BaMgOS (No. 160), cell parameters taken from SrMgOS by PBE => calculated Eg (direct) 2.741 eV
ScTlS2 (No. 194) by r²SCAN => calculated Eg (direct) 2.004 eV
Cs2Sn2Br3I3 (Cmmm) by PBEsol (remark: doubtful: the gap is so narrow that the bands may be crossed or inverted) => calculated Eg (direct) 0.114 eV; vs observed: Cs2Sn2Br3I3 (alloy, Pm-3m): band gap = 1.56 eV (diffuse reflectance)
SiO2 (No. 46) by HSE06@PBE => calculated Eg (direct) 7.646 eV; vs observed: SiO2 (P42/mnm): optical gap = 8.75 eV (single crystal, 290 K, optical absorption threshold)
Ga4Al2P5Sb (Cm), +1.6% biaxial strain in the (010) plane by HSE06@PBE => calculated Eg (direct) 1.184 eV
CdI2, freestanding sheet, biaxial strain ε∥ = +0.75% by HSE06 => calculated Eg (direct) 3.749 eV
Cd4S3Se (No. 6) by rSCAN => calculated Eg (direct) 1.327 eV
SrAgSBr (No. 129) by HSE06@PBE => calculated Eg (direct) 2.470 eV
H4AlNF4 (No. 140) by PBE0 => calculated Eg (direct) 9.607 eV
Zr3Si3N8 (No. 174) by HSEsol => calculated Eg (direct) 3.222 eV
GeSiC2 (No. 160) by r²SCAN => calculated Eg (direct) 3.087 eV
Pb3SnTi2O9 (Cmmm), at 4.5 GPa by LAK => calculated Eg (direct) 2.925 eV
InGa2Al3N6 (No. 156) by PBE0@PBE => calculated Eg (direct) 3.041 eV
rock-salt CsCl (No. 225), +1% [111] uniaxial strain, lateral dimensions fixed by TPSS => calculated Eg (direct) 5.595 eV; vs observed: unstrained CsCl (Pm-3m): band gap = 8.1 eV
TiZrO4 (No. 166) by GW (G0W0 from PBE) => calculated Eg (direct) 3.211 eV; vs observed: TiZrO4 (alloy, Pbcn): band gap = 3.65 eV (diffuse reflectance at room temperature)
vacancy-ordered double perovskite Cs2SnCl6 by HSE06@PBE => calculated Eg (direct) 3.969 eV; vs observed: optical gap = 4.4 eV (cubic vacancy-ordered perovskite, powder, optical absorption)
B1 RbBr, biaxially strained by +1.5% in the (110) plane by PBE0@PBE => calculated Eg (direct) 5.997 eV; vs observed: unstrained RbBr (rock salt, Fm-3m): band gap = 7.2 eV (mostly low-temperature values)
Zn2SSe (No. 156), biaxially strained by +1.6% in the (0001) plane by LAK => calculated Eg (direct) 2.485 eV
MgHgSe2 (No. 160) by vdW-DF-C09 => calculated Eg (direct) 0.384 eV
CsCl-type CsAu (Pm-3m), at 4 GPa by PBE => calculated Eg (direct) 1.081 eV
YScAlN3 (No. 156), +2.4% [1-100] uniaxial strain, lateral dimensions fixed by HSE06 => calculated Eg (direct) 2.566 eV
BaSrTi2O6 (No. 38) by HSE06 => calculated Eg (direct) 3.584 eV; vs observed: BaSrTi2O6 (alloy, Pm-3m): smallest direct gap = 3.96 eV (film, optical transmittance)
MgCdTi2O6 (No. 146), +2.4% [1-100] uniaxial strain, lateral dimensions fixed by PBE => calculated Eg (direct) 3.220 eV
tetragonal SrHfO3 by PW91 => calculated Eg (direct) 4.111 eV; vs observed: SrHfO3 (Pnma): band gap = 6.1 eV (film, spectroscopic ellipsometry)